{"formula": "SiGe", "sg": "R-3m", "case": "+0.75% biaxial strain in the (0001) plane", "xc": "PW91", "remark": "doubtful: the gap is so narrow that the bands may be inverted", "orientationally averaged effective hole mass (harmonic average) [mₑ]": 0.072}
{"formula": "GeS", "case": "sheet, +1% biaxial strain in its plane", "xc": "PBE", "remark": "doubtful: it relaxed to a cell whose proportions differ from the given one's by over 8%", "elastic strain energy [meV per atom]": 1.092, "average in-plane stress σ2D (+ tensile, − compressive) [N/m]": 0.452}
{"formula": "SrRu₂SnO₆", "sg": "#225", "xc": "PBEsol", "magnetic moment per atom [μ_B/atom]": 0.31}
{"formula": "cubic double perovskite Ba₂BiTaO₆", "case": "uniaxial strain ε = +0.75% along [001]", "xc": "PBE", "volume per atom [Å³ per atom]": 16.4}
{"formula": "ordered In₀.₇₅Ga₀.₂₅As", "sg": "#160", "xc": "PBE", "a [Å]": 4.301, "length of lattice vector c [Å]": 42.21, "volumetric mass density [g cm⁻³]": 5.258, "average nearest-neighbor distance [Å]": 2.606}
{"formula": "ordered W₀.₅Mo₀.₅STe", "sg": "#187", "case": "(0001) biaxial strain, ε = -1.6%", "xc": "r2SCAN+rVV10", "volume per atom [Å³ per atom]": 21.0}
{"formula": "MnFe₂Ni₃", "sg": "#10", "xc": "PET-OMat-S (machine-learned potential)", "formation enthalpy [eV/atom]": -0.04}
{"formula": "Ag", "xc": "GFN1-xTB (tight binding)", "volume per atom [Å³ per atom]": 18.9, "experimental value": "volume = 17.05 Å³/atom (293 K, diffraction)"}
{"formula": "ordered CdS₀.₅Te₀.₅", "sg": "#156", "case": "ε = +1% along [112̄0], all other strain components zero", "xc": "HSE06", "computed band gap Eg [eV]": 0.83}
{"formula": "LuIn₂Ga", "sg": "#123", "case": "ε = +1.6% along [100], all other strain components zero", "xc": "RPBE", "D(E) averaged from about 0.2 eV below to about 0.2 eV above EF [states/eV per atom]": 0.401, "average band velocity magnitude at EF [10⁵ m/s]": 7.760, "uniaxial stress σ (positive in tension) [GPa]": 1.518}
{"formula": "AgCu₂Sb", "sg": "#216", "case": "at 4 GPa", "xc": "PBEsol", "min. optical phonon freq. at Γ (imag. as negative) [cm-1]": 78.67}
{"formula": "ordered Mg₀.₇₅Zn₀.₂₅O", "sg": "#47", "xc": "PET-MAD-S 1.6 (machine-learned potential)", "volume per atom [Å³ per atom]": 9.4}
{"formula": "trigonal BaSi2", "sg": "P-3m1", "case": "-1.5% biaxial strain in the (0001) plane", "xc": "PBE", "out-of-plane strain normal to (0001) [%]": 1.045}
{"formula": "MgCdZnO₃", "sg": "#156", "case": "uniaxial strain ε = +4.5% along [0001]", "xc": "revPBE+D3", "volume per atom [Å³ per atom]": 14.0}
{"formula": "SiSSe", "sg": "#156", "case": "lattice parameters set to GeSSe values", "xc": "PBE+D3(BJ)", "bulk modulus K [GPa]": 30}
{"formula": "BaSe", "sg": "#194", "case": "optimized at 0.5 GPa from an initial P63/mmc cell", "xc": "PET-OMat-S (machine-learned potential)", "polycrystalline shear modulus in the Voigt-Reuss-Hill approximation [GPa]": 18.44, "Young's modulus E in the Hill approximation [GPa]": 47.10, "enthalpy difference with respect to the B1 phase [meV per atom]": 63.98}
{"formula": "ordered Zr₀.₂₅Ti₀.₇₅O₂", "sg": "#71", "case": "(001) biaxial strain, ε = +1%", "xc": "PBEsol", "volume per atom [Å³ per atom]": 11.1}
{"formula": "Na₆InAuS₄", "sg": "#148", "xc": "PET-OMat-S (machine-learned potential)", "bulk modulus K [GPa]": 21}
{"formula": "ordered Ba₀.₅Sr₀.₅HfO₃", "sg": "#123", "case": "ε = +2% along [110], all other strain components zero", "xc": "r2SCAN", "average nearest-neighbor distance [Å]": 2.239, "d_min(Hf–first shell) [Å]": 2.040, "distance from hafnium to the furthest atom in its first coordination sphere [Å]": 2.094}
{"formula": "Sr₆CN₂Te", "sg": "#123", "case": "at 6 GPa", "xc": "MACE-MPA-0 (machine-learned potential)", "volume per atom [Å³ per atom]": 23.5}
{"formula": "BaRu2As2", "sg": "I4/mmm", "case": "at 20 GPa", "xc": "TPSS", "volume per atom [Å³ per atom]": 17.7}
{"formula": "SiO2", "sg": "Ama2", "xc": "r2SCAN", "volume per atom [Å³ per atom]": 15.2, "experimental value": "SiO2 (P3221): volume = 12.55 Å³/atom (diffraction)"}
{"formula": "CoNiSi4", "sg": "R-3m", "case": "+2% biaxial strain in the (0001) plane", "xc": "LDA", "volume per atom [Å³ per atom]": 12.7}
{"formula": "LaFe4P12", "sg": "Im-3", "case": "+0.75% biaxial strain in the (001) plane", "xc": "rev-vdW-DF2", "remark": "doubtful", "D(E) averaged from about 0.4 eV below to about 0.4 eV above EF [states/eV per atom]": 0.295}